Computed values

Bi2InO4Sc3 (Amm2, #38) was studied in HSE06, where its ΔE_f equals -2.25 eV/atom.
MoPtRuTa (Pmmm, #47) was studied in HSE06 (remark: doubtful: it includes the strain energy of another functional's geometry), where its ΔE_f equals -0.43 eV/atom.
Rb2PdSSe (Imm2) was studied in PBEsol, where its ΔE_f equals -0.91 eV/atom.
ordered Sn0.1Si0.4Ge0.5 (R3m, #160) was studied in MS-B86bl (remark: doubtful: it includes the strain energy of another functional's geometry), where its ΔE_f equals 0.07 eV/atom.
CoPTa4 (I422, #97) was studied in TM (remark: doubtful: it includes the strain energy of another functional's geometry), where its ΔE_f equals -0.63 eV/atom.
Within MACE-MPA-0+D3(BJ) (machine-learned potential), CaAl2S4 (I422) is found to have a ΔE_f of -1.50 eV/atom.
B2CaS4 (Cccm, #66) was studied in SevenNet-0 (machine-learned potential), where its ΔE_f equals -0.93 eV/atom.
Within PBEsol, Ni2PdPtSi2 (P3m1, #156) is found to have a ΔE_f of -0.53 eV/atom.
ordered NiGa0.25Al0.75 (P4/mmm, #123) was studied in PET-OMat-S (machine-learned potential), where its ΔE_f equals -0.58 eV/atom.
Within SCAN, MgY3N (Pm-3m) (remark: doubtful: it includes the strain energy of another functional's geometry) is found to have a ΔE_f of -0.86 eV/atom.
Within TM, Al2As7Ga2In3 (I-4m2, #119) (remark: doubtful: the cell isn't fully relaxed) is found to have a ΔE_f of -0.26 eV/atom.
Within PET-OMAD-S (machine-learned potential), ordered NbW0.5Mo4.5 (Immm, #71) is found to have a ΔE_f of -0.05 eV/atom.
Within HSE06, ordered In0.75Ga0.25P (Pm, #6) (remark: doubtful: it includes the strain energy of another functional's geometry) is found to have a ΔE_f of -0.36 eV/atom.
As2Ba (P21/m, #11) was studied in MACE-MPA-0 (machine-learned potential) (remark: doubtful: it relaxed to a cell whose proportions differ from the given one's by over 8%), where its ΔE_f equals -0.76 eV/atom.
Cs6B2S5O (Pm) was studied in PBEsol, where its ΔE_f equals -1.22 eV/atom.
BaV2O6 (barium metavanadate) (C222, #21) was studied in MS2 (remark: doubtful: it includes the strain energy of another functional's geometry), where its ΔE_f equals -2.70 eV/atom. When it is measured, the formation enthalpy is -2280 kJ/mol, or -2.63 eV/atom (298 K, thermochemical tables).